At the rev-vdW-DF2 level, 1T-ZrTe2 (space group P-3m1) shows a mean atomic volume of 29.9 Å3/atom.
According to GGA-PBEsol, Fr2KAlCl6 (space group Fm-3m) has a lowest optical phonon frequency at Γ (imaginary shown as negative) of 34.43 cm^-1, a mean electronic dielectric constant ε∞ of 2.882, an absorption edge at α = 10 μm⁻¹ of 5.948 eV, a 589 nm reflectivity of 8.557 %, a real part of the complex refractive index at 589 nm of 1.827 and an extinction coefficient k at 589 nm of 0.000.
At the GGA-PBEsol level, Y2Cu4Sb5 (space group I4/mmm) shows a density of states N(E) averaged over approximately EF ± 0.4 eV of 0.304 states/eV per atom, an arithmetic mean of the Voigt and Reuss shear moduli of 26.54 GPa, a Hill-averaged Young's modulus of 71.91 GPa, an elastic tensor component C11 of 135.8 GPa, an elastic tensor component C12 of 59.01 GPa and an elastic tensor component C13 of 65.31 GPa.
According to r²SCAN, Hg3Be5S7Se (space group P3m1) (+2.4% biaxial strain in the (10-10) plane) has a calculated band gap of 0.35 eV.
At the HSE level, GaVO4 (space group P1) shows a calculated lowest direct band-gap energy E_dir of 3.831 eV.
According to HSE, MgSn2HgSe4 (space group Imma) (Imma configuration, 62% heteroatomic pairs) has a density of states N(E) averaged over approximately EF ± 0.4 eV of 0.173 states/eV per atom.
According to MS2, LiTiPb2O6 (space group I4/m) (remark: doubtful: it includes the strain energy of another functional's geometry) has a formation energy of -1.65 eV per atom.
According to r²SCAN, hcp Ni (space group P63/mmc) (+3% [0001] uniaxial strain) has a density of states N(E) averaged over approximately EF ± 0.2 eV of 1.685 states/eV per atom, a Fermi-surface average of vF of 2.560 10⁵ m/s, a spin polarization near the Fermi level of -83.64 % and a largest local spin magnetic moment μ_spin of 0.766 μ_B. Experimentally, unstrained Ni (Fm-3m) has an ordered moment of 0.62 μB (for Ni, neutron scattering).
At the BEEF-vdW level, WTe3 (space group Cmcm) (keeping the NbTe3 lattice) shows a calculated band gap of 0.00 eV.
According to HSE, LaCuO3 (space group R-3c) (-2% [0001] uniaxial strain) has a density of states N(E) averaged over approximately EF ± 0.2 eV of 0.161 states/eV per atom.
According to M05-2X, CsPbSiO3F (space group P-6m2) (keeping the CsPbCO3F lattice) has a calculated lowest direct band-gap energy E_dir of 7.687 eV.
At the r²SCAN level, Mg2Cd5STe6 (space group Cm) shows a hole effective mass mh* harmonically averaged over directions of 0.456 m₀.
At the r2SCAN0 level, Cd3Zn2Se5 (space group Imm2) shows a calculated lowest direct band-gap energy E_dir of 2.683 eV. Experiment gives Cd0.6Zn0.4Se (alloy, hexagonal wurtzite, P63mc) a band gap of 2.2 eV (film, 300 K, optical transmission).
According to SCAN+rVV10, Cs8SeSTe2 (space group P2/m) has a calculated lowest direct band-gap energy E_dir of 1.970 eV.
According to GFN1-xTB (tight binding), 87R-SiC (space group R3m) (under biaxial strain of +1.6% in the (0001) plane) has a me* of 0.63 m₀. Measurements on unstrained SiC (α, wurtzite, P63mc) find an electron mass of 0.6 m_e.
At the r²SCAN level, LuZnGe (space group P63/mmc) (remark: doubtful: it relaxed to a cell whose proportions differ from the given one's by over 8%) shows a mean atomic volume of 19.1 Å3/atom.
At the rev-vdW-DF2 level, S (space group P21/c) (-3.6% [001] uniaxial strain) shows a hole effective mass mh* harmonically averaged over directions of 1.111 m₀, an energy relative to the unstrained structure of 1.461 meV atom⁻¹ and an axial stress under uniaxial loading (tensile positive) of -0.477 GPa.
According to GGA-PBEsol, GaS (space group Pnnm) (P21/c starting geometry) has an energy per atom referenced to the Pnnm structure of -0.010 meV atom⁻¹.
According to r²SCAN, scheelite HfGeO4 (under biaxial strain of +2.4% in the (110) plane) has a cell parameter along the c axis of 10.73 Å, a mass per unit volume of 8.264 g/cc, a ⟨dNN⟩ of 1.836 Å, a minimum distance from Ge to its nearest neighbors of 1.777 Å, a maximum first-shell bond length around germanium of 1.794 Å and a relative change in the (110) interplanar spacing of -1.873 %. When unstrained HfGeO4 (scheelite, I41/a) is measured, c = 10.5 Å (X-ray diffraction).
At the HSE level, V4FeAl2O (space group P-3m1) (remark: doubtful: it includes the strain energy of another functional's geometry) shows a formation energy of -0.42 eV per atom.
According to PET-OMat-S (machine-learned potential), Si5Ge4Sn (space group Imm2) has a mean atomic volume of 23.1 Å3/atom.
According to GGA-PBEsol, DyTi2InGa3 (space group Fmm2) has an a-axis lattice constant of 5.456 Å, a b-axis lattice constant of 9.771 Å, a cell parameter along the c axis of 9.548 Å, a mass per unit volume of 7.597 g/cc, a ⟨dNN⟩ of 2.737 Å and a minimum distance from Ti to its nearest neighbors of 2.728 Å.
According to GGA-PBEsol, FeCo2Sn (space group P4/mmm) (under biaxial strain of -0.8% in the (001) plane) has a density of states N(E) averaged over approximately EF ± 0.2 eV of 0.947 states/eV per atom, a Fermi-surface average of vF of 2.376 10⁵ m/s, a spin polarization near the Fermi level of -58.94 %, a largest local spin magnetic moment μ_spin of 2.751 μ_B, an energy relative to the unstrained structure of 0.372 meV atom⁻¹ and a ⟨σ∥⟩ (tension positive) of -0.421 GPa.
According to rVV10, C32H34N2O2Te2 (space group P-1) has a bulk modulus B of 12 GPa.